Simulation summary

Calculations on trigonal TiPtS2Se2 in P3m1 with rev-vdW-DF2 yield a crystallographic density D_x of 6.159 g cm⁻³, an average distance from each atom to its closest neighbor of 2.461 angstrom, a unit cell dimension a of 3.560 angstrom, a cell parameter along the c axis of 11.42 angstrom and a ⟨d_NN⟩ (Ti site, 6-fold coordination) of 2.514 angstrom.
With PBEsol, we obtain for rutile-type ruthenium dioxide a density of electronic states g(E) within roughly 0.2 eV on either side of the Fermi level of 0.568 states/eV per atom, an unscreened plasma energy averaged over polarisation directions of 3.644 eV, an unscreened plasma energy in the basal plane of 3.621 eV, an intraband plasma energy for polarisation parallel to the c axis of 3.689 eV, a direction-averaged resistivity scaling figure of merit (ρ_0λ) of 11.63 10⁻¹⁶ Ω m² and an ab-plane ρ × λ of 12.08 10⁻¹⁶ Ω m². When it is measured, the plasma energy is 5.22 eV (Drude term of Drude-Lorentz fit, bulk) and the plasma energy is 3.16 eV (in the basal plane, reflectivity).
Calculations on hexagonal diamond silicon (+1% equibiaxial strain in (10-10)) with spline MEAM (force field) yield an energy difference ΔE with respect to the unstrained lattice of 2.736 meV per atom and an average of the two in-plane principal stresses (tension taken as positive) of 2.211 GPa.
With PBEsol, we obtain for B2 CoAl in Pm-3m an atomic volume of 11.2 A^3/atom.